DFT results

Task: estimate the DFT-PBE result for CsCl-type TiRu.
Answer: ρ_calc 8.445 g cm⁻³, ⟨dNN⟩ 2.669 angstrom, a-axis length 3.082 angstrom and average Ti-site bond length (8 nearest neighbors) 2.669 angstrom
Experiment gives it a = 3.07 Å (diffraction).

Task: estimate the r²SCAN+rVV10 result for Pb2Si2Se3Te3 (Cm).
Answer: density of states within about 0.2 eV of the Fermi energy 0.251 states/eV per atom

Task: estimate the DFT (LDA) result for InMo3 (Fm-3m).
Answer: density of states within about 0.2 eV of the Fermi energy 0.812 states/eV per atom and average Fermi velocity 3.845 10⁵ m/s

Q: What does DFT-r2SCAN give for N-phase NaNbO3?
A: The modulus of rigidity (Hill average) is 52.71 GPa, the VRH-averaged elastic modulus E is 137.8 GPa, the single-crystal elastic constant C11 is 219.7 GPa, the single-crystal elastic constant C12 is 78.74 GPa, the single-crystal elastic constant C13 is 68.98 GPa and the single-crystal elastic constant C33 is 199.7 GPa.

Q: What does DFT-PBE give for InBSb2 (P-4m2) (+3% uniaxial strain along [001], other dimensions held) (remark: doubtful)?
A: The density of states within about 0.2 eV of the Fermi energy is 0.128 states/eV per atom.

Task: estimate the DFT-r2SCAN result for lanarkite-type Pb2MoO5.
Answer: ρ_calc 7.010 g cm⁻³, ⟨dNN⟩ 1.975 angstrom, a-axis length 14.25 angstrom, cell length b 5.820 angstrom, c-axis length 7.358 angstrom and conventional unit cell angle β 113.5 deg
As measured, it has a density of 7.1 g/cm³ (single crystal) and a = 14.222, b = 5.785, c = 7.326 Å (single crystal, single-crystal X-ray diffraction, on the paper's own axes).

Task: estimate the DFT-PBE result for YBiAl2O6 (R32).
Answer: ΔEf -2.64 eV/atom

Task: estimate the DFT-r2SCAN result for RuCo3NiSi10 (Imm2) (+3% biaxial strain parallel to (001), zero out-of-plane strain) (remark: doubtful).
Answer: strain energy 28.97 meV per atom

Q: What does DFT-PBE give for YFe2CoH6 (Amm2)?
A: The density of states within about 0.2 eV of the Fermi energy is 0.609 states/eV per atom, the electron spin polarization in an energy window around EF is -46.33 % and the max. atomic spin moment ms is 2.092 μ_B.

Task: estimate the DFT-PBEsol result for YAlO3 (R-3c) (remark: doubtful).
Answer: ε(0) 56.5
In the lab, YAlO3 (Pnma) shows a static permittivity of 15.7 (at 10 GHz).

Q: What does DFT-PBE give for Nd2Os3Co2C4 (Pbam)?
A: The average volume per atom is 15.1 Å^3/atom.

Task: estimate the DFT-PBEsol result for LaEuP2O8 (I-4m2) (-2% equibiaxial strain in (110)).
Answer: density of states within about 0.4 eV of the Fermi energy 0.696 states/eV per atom, electron spin polarization in an energy window around EF 95.04 %, max. atomic spin moment ms 6.007 μ_B, strain energy 5.177 meV per atom and mean in-plane stress σ∥ (positive = tensile) -3.160 GPa

Q: What does DFT-r2SCAN give for olivine Mg2SiO4 (uniaxial [100] strain of +0.75%)?
A: The orientationally averaged effective hole mass (harmonic average) is 2.178 m_e, the strain energy is 0.256 meV per atom and the uniaxial stress (tension positive) is 1.349 GPa.

Task: estimate the HSEsol result for a 2D sheet of Sn2Pt2S4Te3Se (remark: doubtful: the gap is so narrow that the bands may be crossed or inverted).
Answer: computed lowest direct band-gap energy E_dir 0.140 eV

Task: estimate the DFT-PBEsol result for ScInAl2N4 (P3m1) (at 3 GPa).
Answer: a-axis length 3.288 angstrom, c-axis length 10.57 angstrom, ρ_calc 4.525 g cm⁻³, ⟨dNN⟩ 1.954 angstrom, minimum first-shell distance around In 2.083 angstrom and longest In bond length in the first coordination shell 2.188 angstrom

Q: What does r²SCAN+rVV10 give for SbNbTe4 (P-6m2)?
A: The computed Eg is 0.00 eV.

Task: estimate the rev-vdW-DF2 result for CdCl2 (R-3m) (-1.5% equibiaxial strain in (0001)).
Answer: average volume per atom 24.5 Å^3/atom
As measured, unstrained CdCl2 (R-3m) has a volume of 24.94 Å³/atom (diffraction).

Q: What does DFT-PBEsol give for CsGeI2Br (Pmmm) (uniaxial [100] strain of +2%)?
A: The average volume per atom is 37.9 Å^3/atom.

Q: What does DFT-PBEsol give for CoAg2Cu (P2/m) (+1.6% biaxial strain in the (010) plane)?
A: The computed Eg is 0.00 eV.

Q: What does DFT-PBEsol give for CoPt2Al (P3m1) (at p = 10 GPa)?
A: The magnetic moment per atom is 0.30 μB per atom.

Q: What does PW91 give for V2N (P-31m) (on the lattice of Ta2N)?
A: The density of states within about 0.2 eV of the Fermi energy is 0.929 states/eV per atom.

Q: What does DFT-HSE06 give for a 2D sheet of SnS?
A: The ionization potential (IP) is 4.76 eV.

Q: What does DFT-PBEsol give for Sr2RuNbO6 (I4/m) (-0.8% biaxial strain in the (001) plane)?
A: The magnetic moment per atom is 0.10 μB per atom.

Task: estimate the DFT (LDA) result for Co2CCl2 (P-3m1) (remark: without LO-TO splitting).
Answer: highest-frequency Γ mode without LO–TO splitting 563 cm^-1

Q: What does PET-OMAD-S (machine-learned potential) give for IrNiGe2 (Pmn2_1) (+3% equibiaxial strain in (001))?
A: The average volume per atom is 14.7 Å^3/atom.

Q: What does PET-MAD-S 1.6+D3(BJ) (machine-learned potential) give for Ba3ZrTi2O9 (Amm2) (+1% equibiaxial strain in (100))?
A: The strain energy is 1.785 meV per atom and the mean in-plane stress σ∥ (positive = tensile) is 2.001 GPa.

Task: estimate the PET-OMAD-S (machine-learned potential) result for Ta6CN2 (P312) (uniaxial [0001] strain of +1.2%).
Answer: average volume per atom 13.3 Å^3/atom

Q: What does PBE0 give for layered hexagonal ScN (initial structure: P63/mmc)?
A: The computed Eg is 2.18 eV.
In the lab, ScN (Fm-3m) shows a band gap of 0.9 eV.

Q: What does vdW-DF-C09 give for WMo3S8 (Imm2) (+1% equibiaxial strain in (010))?
A: The computed lowest direct band-gap energy E_dir is 1.371 eV.

Task: estimate the MACE-MPA-0+D3(BJ) (machine-learned potential) result for LiNaO (I4/mmm).
Answer: ΔEf -1.54 eV/atom

Task: estimate the SevenNet-0 (machine-learned potential) result for Li4CaCdGe2 (R-3m) (+1% biaxial strain in the (0001) plane).
Answer: average volume per atom 18.1 Å^3/atom

Q: What does DFT-PBEsol give for MgZnSn2O6 (Cm) (remark: doubtful)?
A: The orientationally averaged effective hole mass (harmonic average) is 3.304 m_e.